[G0W0+BSE] powellite (CaMoO4): binding energy of the lowest direct exciton = 1.387 eV, energy of the lowest bright exciton = 4.790 eV, refractive index at 589 nm with excitons = 1.984 [measured: refractive index = 1.97 (powellite, at 589 nm, anisotropic crystal)]
[r2SCAN meta-GGA] tetragonal BaTiO3, -2.4% isotropic strain within the (110) plane (remark: without LO-TO splitting): top optical phonon = 525 cm⁻¹ [measured: unstrained BaTiO3 (P4mm): highest zone-centre phonon = 519 cm⁻¹ (polycrystal, Raman)]
[DFT-LDA] ZrTiNSe (#160), constrained to the ZrTiCSe lattice: calculated band gap = 0.0 eV
[HSE06 hybrid DFT] Mg2Cd3Se2Te3 (#44), pressure: 2 GPa: calculated smallest direct gap = 2.039 eV
[SevenNet-0 (machine-learned potential)] HfAgGa (#187): shear modulus (Hill average) = 28.46 GPa, Young's modulus (Hill average) = 78.54 GPa, elastic constant C11 = 159.5 GPa, elastic constant C12 = 106.4 GPa, elastic constant C13 = 86.28 GPa, elastic constant C33 = 123.4 GPa
[PBEsol+DMFT] ScNiF6 (#148): largest lasting moment of a d shell in the paramagnet = 2.813 μB, largest instantaneous moment of a d shell = 2.842 μB
[OFR2] Bi3Tl3Se2STe3 (#8): mean electron mass = 0.12 electron masses
[WC] Si2Al (#123): calculated band gap = 0.0 eV
[DFT (PBEsol)] YC (#63), constrained to the YB lattice: mean distance to the nearest neighbour = 2.159 Å, mean distance from the C site to its 2 nearest neighbours = 1.771 Å
[r2SCAN meta-GGA] TaCuZn2 (#99): lattice constant a = 2.819 Å, lattice constant c = 7.152 Å, density = 10.97 g/cm³, mean distance to the nearest neighbour = 2.608 Å
[DFT-LDA] ordered Sn0.5Ge2.5Pb (#35): energy of formation = 0.2 eV per atom
[HSE12] Zr6NiGa2 (#189): volume = 20 Å³ per atom
[PET-OMAD-S (machine-learned potential)] CdIn2SiO6 (#146), +0.75% isotropic strain within the (0001) plane: energy relative to the unstrained cell = 1.326 meV/atom, mean in-plane stress, positive in tension = 2.409 GPa
[DFT (PBEsol)] FeIr7 (#225), pressure: 10 GPa (remark: not the ground state): lowest optical phonon at the zone centre (negative if imaginary) = 83.99 cm⁻¹
[DFT (PBEsol)] TiNbGe2Si2 (#22): resistivity at 300 K = 14 μΩ cm
[Stillinger-Weber (force field)] ZnS (#156), -0.5% isotropic strain within the (10-10) plane: energy relative to the unstrained cell = 0.306 meV/atom, mean in-plane stress, positive in tension = -0.510 GPa
[DFT-LDA] NbPd4 (#87) (remark: doubtful: it includes the strain energy of another functional's geometry): energy of formation = -0.4 eV per atom
[PET-MAD-S 1.6 (machine-learned potential)] ZrTiNb2Si2 (#99): volume = 17 Å³ per atom
[mBEEF] Mo2Ag2Cu (I4mm), +2.4% uniaxial strain along [001]: density of states within about 0.2 eV of the Fermi level = 0.680 states/eV per atom
[r2SCAN meta-GGA] Sr6Sb2AsBr3 (C2/m): density = 4.180 g/cm³, mean distance to the nearest neighbour = 3.177 Å, lattice constant a = 8.173 Å, lattice constant b = 14.19 Å, lattice constant c = 7.905 Å, β of the conventional cell = 110.0 °
[DFT (PBEsol)] Ca2Li3Ga (Cm): volume = 24 Å³ per atom
[DFT (PBEsol)] RbYIn2F6 (R3), at 1.5 GPa: calculated band gap = 3.2 eV
[HSE12] Ga3P2As (#156): calculated smallest direct gap = 2.501 eV
[DFT (PBEsol)] VWTi2Si4 (Pmm2): lowest optical phonon at the zone centre (negative if imaginary) = 115.2 cm⁻¹, electron-phonon coupling constant λ = 0.590, electrons' mean free path at 300 K = 6.914 nm
[DFT (PBEsol)] Rh3Al (#221): volume = 14 Å³ per atom
[PET-OMat-S (machine-learned potential)] Ga3Al2AsSb4 (Imm2), +0.75% uniaxial strain along [010]: lowest optical phonon at the zone centre (negative if imaginary) = 45.21 cm⁻¹
[HISS+SOC] BaIn2O4 (#141), constrained to the BaAu2O4 lattice: calculated smallest direct gap = 4.167 eV [measured: unstrained BaIn2O4 (monoclinic, P21/c): band gap = 2.8 eV (powder, diffuse reflectance)]
[DFT-LDA] Nb5Ge (P2/m): calculated band gap = 0.0 eV
[DFT (PBEsol)] WAu5 (#65) (remark: without LO-TO splitting): top optical phonon = 153 cm⁻¹
[SCAN] HfW2NbSi4 (#25): density of states within about 0.2 eV of the Fermi level = 0.478 states/eV per atom
[HSE06 hybrid DFT] ZrGe2CuN (#123): calculated band gap = 0.0 eV
[r²SCAN+D3(BJ)] Pd2AgSn2 (#164): density of states within about 0.2 eV of the Fermi level = 0.282 states/eV per atom